DFT results

In2CrMnO6 (P1) | MS-PBEl | computed widest band gap in the vicinity of the Fermi level 0.544 eV | computed gap between the highest occupied and lowest unoccupied levels 0.544 eV
KLaSiS4 (P21), neutral potassium antisite on the lanthanum site, 28-atom simulation cell | DD-r2SCANH (remark: doubtful: the moment doesn't fit the electron count, so bands are partly filled on this k-mesh) | computed widest band gap in the vicinity of the Fermi level 3.676 eV | computed gap between the highest occupied and lowest unoccupied levels 0.000 eV | total spin moment ms of the cell 1 μ_B | largest local spin magnetic moment μ_spin 0.288 μ_B
Ga3AlP3As (Pm) | DFT (r2SCAN) | computed widest band gap in the vicinity of the Fermi level 1.581 eV | computed gap between the highest occupied and lowest unoccupied levels 1.581 eV
Sb4O5Cl2 (P21/c), tellurium atom occupying a chlorine lattice site, 1-in-8 replacement | optB86b-vdW | computed widest band gap in the vicinity of the Fermi level 1.778 eV | computed gap between the highest occupied and lowest unoccupied levels 0.188 eV [measured: undoped Sb4O5Cl2 (monoclinic, P21/c): band gap = 3.37 eV (powder, UV-vis diffuse reflectance)]
In2S2Te (I41md), antimony atom occupying a sulfur lattice site, 1-in-12 replacement | hybrid DFT (HSE06) | computed widest band gap in the vicinity of the Fermi level 1.348 eV | computed gap between the highest occupied and lowest unoccupied levels 0.000 eV | total spin moment ms of the cell 1 μ_B | largest local spin magnetic moment μ_spin 0.310 μ_B
cristobalite-type PNO (I212121), arsenic atom occupying a phosphorus lattice site, 1-in-12 replacement | DFT (PBEsol) | computed widest band gap in the vicinity of the Fermi level 3.936 eV | computed gap between the highest occupied and lowest unoccupied levels 3.936 eV
MgBeZn2Te4 (P3m1), neutral Te vacancy (next to 3 Mg and 1 Zn), 32-atom cell | DD-PBE0 | computed widest band gap in the vicinity of the Fermi level 2.078 eV | computed gap between the highest occupied and lowest unoccupied levels 2.078 eV
Hg2Zn4STe5 (Cm), neutral vacant mercury site (next to 1 S and 3 Te), 36-atom simulation cell | hybrid DFT (HSE06) | computed widest band gap in the vicinity of the Fermi level 1.076 eV | computed gap between the highest occupied and lowest unoccupied levels 0.000 eV
NaMoTl2F6 (Fm-3m), germanium atom occupying a thallium lattice site, 1-in-8 replacement | optB88-vdW (remark: doubtful: the moment doesn't fit the electron count, so bands are partly filled on this k-mesh) | computed widest band gap in the vicinity of the Fermi level 0.884 eV | computed gap between the highest occupied and lowest unoccupied levels 0.000 eV
B-V2O5 (C2/c), Hf substituting for V, 1 in 8 | TM | computed widest band gap in the vicinity of the Fermi level 1.783 eV | computed gap between the highest occupied and lowest unoccupied levels 0.000 eV [measured: undoped V2O5 (orthorhombic layered (Pmmn)): optical gap = 2.3 eV (single crystal, 300 K, transmission EELS)]
RbFeS2O8 (P-3), neutral S vacancy, 36-atom cell | DD-PBE0 (remark: not the ground state) | computed widest band gap in the vicinity of the Fermi level 3.876 eV | computed gap between the highest occupied and lowest unoccupied levels 3.876 eV | total spin moment ms of the cell 15 μ_B | largest local spin magnetic moment μ_spin 4.250 μ_B
AgCd2InS4 (I-42m), lead atom occupying an indium lattice site, 1-in-5 replacement | HSE03 (remark: doubtful) | computed widest band gap in the vicinity of the Fermi level 0.542 eV | total spin moment ms of the cell 1 μ_B